DFT-r2SCAN predicts that Zr substituting for Sc (site 2 of 3) in Sc8C5 [C2/m] (1 in 16) has an electronic DOS in a window of about ±0.4 eV centered on the Fermi energy of 0.562 states/eV per atom.
DFT-PBEsol predicts that a Bi-for-Sn substitution (Bi_Sn) in Ni3Sn [I4/mmm, #139] (1/8 substitution) has an electronic DOS in a window of about ±0.4 eV centered on the Fermi energy of 0.925 states/eV per atom.
DFT-HSE06 gives a neutral Y vacancy (V_Y) in YZr3N4 [Pm-3m, #221] (supercell of 32 atoms) an electronic DOS in a window of about ±0.4 eV centered on the Fermi energy of 0.203 states/eV per atom.
r2SCAN+rVV10 predicts that a neutral vanadium-on-Zr antisite in ZrVMn4 [F-43m, #216] (supercell of 24 atoms) (remark: doubtful) has an electronic DOS in a window of about ±0.4 eV centered on the Fermi energy of 0.845 states/eV per atom, an electron spin polarization in an energy window around E_F of 8.97 %, a net spin magnetisation per cell of 22.27 μ_B and a largest local spin magnetic moment μ_spin of 2.621 μ_B.
DFT-r2SCAN predicts that GaAl2C [P63/mmc] (remark: doubtful) has an electronic DOS in a window of about ±0.4 eV centered on the Fermi energy of 0.208 states/eV per atom.
DFT-r2SCAN predicts that rhombohedral Cr2Se3 has an electronic DOS in a window of about ±0.4 eV centered on the Fermi energy of 0.161 states/eV per atom, an electron spin polarization in an energy window around E_F of 87.10 % and a largest local spin magnetic moment μ_spin of 3.237 μ_B. Experimentally, it has an ordered moment of 2.6 μB (for Cr, 6.5 K, quoted from the magnetic structure study of Adachi et al.).
DFT-PBEsol predicts that Nb2VMo [F-43m, #216] has an electronic DOS in a window of about ±0.4 eV centered on the Fermi energy of 1.188 states/eV per atom.
DFT-HSE06 gives Ge substituting for Pt in PtTe [R-3m] (1 in 14) an electronic DOS in a window of about ±0.4 eV centered on the Fermi energy of 0.378 states/eV per atom.
DFT-HSE06 gives As substituting for N (site 3 of 4) in In5GaN4Sb2 [Cm] (25% As) an electronic DOS in a window of about ±0.4 eV centered on the Fermi energy of 0.102 states/eV per atom.
DFT-HSE06 predicts that a neutral Ba vacancy (V_Ba) in BaPtAl2 [R3m, #160] (supercell of 32 atoms) has an electronic DOS in a window of about ±0.4 eV centered on the Fermi energy of 0.462 states/eV per atom.
rMS-RPBEl gives Zr3Ta2Ti3Si8 [Pm, #6] an electronic DOS in a window of about ±0.4 eV centered on the Fermi energy of 0.465 states/eV per atom.
DFT (LDA) gives a neutral Mg-on-La antisite in Mg2LaAg [F-43m] (64-atom cell) an electronic DOS in a window of about ±0.4 eV centered on the Fermi energy of 0.663 states/eV per atom.
DFT-r2SCAN predicts that a Se-for-Te substitution (Se_Te) (site 1 of 3) in Hf2TiTe6 [P-3m1, #164] (1/24 substitution) has an electronic DOS in a window of about ±0.4 eV centered on the Fermi energy of 0.300 states/eV per atom.
DFT (LDA) gives Sc4C2SbP [P-6m2, #187] an electronic DOS in a window of about ±0.4 eV centered on the Fermi energy of 0.262 states/eV per atom.
DFT-PBEsol gives a neutral As vacancy (V_As) in GaB2As2Sb [Cm, #8] (supercell of 30 atoms) (remark: doubtful: a label or description may not fit the structure that was computed) an electronic DOS in a window of about ±0.4 eV centered on the Fermi energy of 0.137 states/eV per atom.
DFT-PBEsol predicts that a Ce-for-Ba substitution (Ce_Ba) in cubic perovskite BaMoO3 [Pm-3m, #221] (Ce doping level: 12.5%) has an electronic DOS in a window of about ±0.4 eV centered on the Fermi energy of 0.686 states/eV per atom.
r2SCAN+SOC gives a neutral Al vacancy (V_Al) (site 1 of 5) in Ag5Al7 [Pm, #6] (supercell of 24 atoms) an electronic DOS in a window of about ±0.4 eV centered on the Fermi energy of 0.297 states/eV per atom.
DFT-HSE06 predicts that La3Ir8In [R3m, #160] has an electronic DOS in a window of about ±0.4 eV centered on the Fermi energy of 0.741 states/eV per atom.
r2SCAN+D3(BJ)+SOC predicts that a Zn-for-Pt substitution (Zn_Pt) in PtPdAgGa [P4mm, #99] (Zn doping level: 10%) has an electronic DOS in a window of about ±0.4 eV centered on the Fermi energy of 0.285 states/eV per atom.
SOGGA predicts that a Mo-for-Zr substitution (Mo_Zr) in ZrPdAg [P4/nmm, #129] (1/8 substitution) has an electronic DOS in a window of about ±0.4 eV centered on the Fermi energy of 0.516 states/eV per atom.
DFT-PBEsol predicts that a Mn-for-Zr substitution (Mn_Zr) (12-fold site) in Zr5Te4 [I4/m, #87] (1/15 substitution) has an electronic DOS in a window of about ±0.4 eV centered on the Fermi energy of 0.642 states/eV per atom, an electron spin polarization in an energy window around E_F of -2.98 %, a net spin magnetisation per cell of 2.574 μ_B and a largest local spin magnetic moment μ_spin of 3.264 μ_B.
DFT-HSE06 predicts that ZrAg2 [I4/mmm, #139] has an electronic DOS in a window of about ±0.4 eV centered on the Fermi energy of 0.380 states/eV per atom.
DFT-HSE06 predicts that YSi3 [I4/mmm, #139] has an electronic DOS in a window of about ±0.4 eV centered on the Fermi energy of 0.319 states/eV per atom.
rMS-RPBEl predicts that a neutral Ta vacancy (V_Ta) in Ti2TaB6 [P-31m, #162] (supercell of 54 atoms) has an electronic DOS in a window of about ±0.4 eV centered on the Fermi energy of 0.166 states/eV per atom.
DFT (LDA) predicts that Ti6PtNiSi8 [Pm] has an electronic DOS in a window of about ±0.4 eV centered on the Fermi energy of 0.610 states/eV per atom.
DFT-PBEsol gives MgPd5Zn2 [I4/mmm, #139] an electronic DOS in a window of about ±0.4 eV centered on the Fermi energy of 0.296 states/eV per atom.
DFT-PBEsol gives the neutral O self-interstitial (O_i) in fluorite UO2 (supercell of 24 atoms) (remark: doubtful) an electronic DOS in a window of about ±0.4 eV centered on the Fermi energy of 1.403 states/eV per atom and an electron spin polarization in an energy window around E_F of 87.94 %.
DFT-PBEsol gives an Ag-for-Ti substitution (Ag_Ti) in Ti3Se4 [P63/m, #176] (1/12 substitution) (remark: doubtful: the average over energy may be far from the value at the Fermi level itself, and can even change the other way) an electronic DOS in a window of about ±0.4 eV centered on the Fermi energy of 0.620 states/eV per atom.
AM05 predicts that a Mg-for-Zn substitution (Mg_Zn) in CrRu2Zn [P4/mmm, #123] (Mg doping level: 25%) has an electronic DOS in a window of about ±0.4 eV centered on the Fermi energy of 0.875 states/eV per atom.
SCAN predicts that rock-salt TiC has an electronic DOS in a window of about ±0.4 eV centered on the Fermi energy of 0.135 states/eV per atom.
HISS gives a neutral W vacancy (V_W) (next to 2 Ti and 12 W) in Ti3W5 [C2/m, #12] (supercell of 24 atoms) an electronic DOS in a window of about ±0.4 eV centered on the Fermi energy of 0.761 states/eV per atom.
HISS predicts that In substituting for Mo in TaMoS3Te [P2/m] (1 in 4) has an electronic DOS in a window of about ±0.4 eV centered on the Fermi energy of 0.237 states/eV per atom.